First-principles data

RS-DDH+SOC gives Ba3Ti2O7 [Fmm2] (-2.25% uniaxial strain along [010]) a calculated band gap Eg of 4.41 eV.
HISS predicts that Ge3Si5C8 [P3m1] has a calculated band gap Eg of 2.79 eV.
r²SCAN gives rhombohedral LaIrCuZn [R3m, rhombohedral] (on the lattice of SrIrCuZn) a calculated band gap Eg of 0.00 eV.
HSE predicts that NbVF6 [I4/mmm] (+1% uniaxial strain along [110]) (remark: doubtful) has a calculated band gap Eg of 2.22 eV.
HSE gives CaNi4SiP2 [P4/mmm] a calculated band gap Eg of 0.00 eV.
r²SCAN gives tetragonal Ti2Pt2Ni2InAl [P-4m2, tetragonal] (at 9 GPa) a calculated band gap Eg of 0.00 eV.
rVV10 predicts that triclinic H3BOF4 [P-1, triclinic] has a calculated band gap Eg of 7.49 eV.
r²SCAN predicts that orthorhombic TaAu [Cmme, orthorhombic] has a calculated band gap Eg of 0.00 eV.
DD-r2SCANH predicts that CsNbCl6 [R-3m] has a calculated band gap Eg of 4.67 eV.
GGA-PBEsol predicts that monoclinic Cd5ZnSeS3Te2 [Cm, monoclinic] has a calculated band gap Eg of 0.41 eV.
HSE12s predicts that HfTiAu2 [P4mm] has a calculated band gap Eg of 0.00 eV.
AM05 predicts that tetragonal CaTi2Ga4 [I4/mmm, tetragonal] has a calculated band gap Eg of 0.00 eV.
TPSS predicts that L21 ScPt2In has a calculated band gap Eg of 0.00 eV.
HSE predicts that Ge3Si6C [Cm] (-3% uniaxial strain along [001]) has a calculated band gap Eg of 0.56 eV.
Experimentally, AlSb (F-43m) has a band gap of 1.6 eV (zincblende, 0 K). HSE gives zincblende aluminum antimonide a calculated band gap Eg of 1.78 eV.
DD-r2SCANH gives tetragonal HfZrN2O [I4mm, tetragonal] (+1.5% uniaxial strain along [110], other dimensions held) a calculated band gap Eg of 3.27 eV.
r²SCAN gives trigonal SrCa2As2 [P-3m1, trigonal] (on the lattice of SrCa2P2) a calculated band gap Eg of 1.88 eV.
r2SCAN+D4 gives rhombohedral In3Ga2P2Sb3 [R3m, rhombohedral] (+1% uniaxial strain along [0001], other dimensions held) a calculated band gap Eg of 0.00 eV.
evGW0@r2SCAN predicts that tetragonal ordered Zn0.5Cd0.5O [I-42d, tetragonal] (at 12 GPa) has a calculated band gap Eg of 1.36 eV.
As measured, unstrained BaNbNO2 (alloy, Pm-3m) has a band gap of 1.79 eV (diffuse reflectance). HSE gives tetragonal BaNbNO2 [P4mm, tetragonal] (on the lattice of SrNbNO2) a calculated band gap Eg of 2.85 eV.
evGW0@PBEsol gives rhombohedral CsYTeSe [R3m, rhombohedral] a calculated band gap Eg of 2.61 eV.
HSE predicts that monoclinic In4AlGaP2As4 [Cm, monoclinic] (-1.5% biaxial strain in the (001) plane) has a calculated band gap Eg of 1.03 eV.
GW (G₀W₀@HSE06) predicts that trigonal MgZn3S3Te [P3m1, trigonal] has a calculated band gap Eg of 1.72 eV.
DD-r2SCANH predicts that RbPbSbBr4Cl2 [C2] has a calculated band gap Eg of 4.66 eV.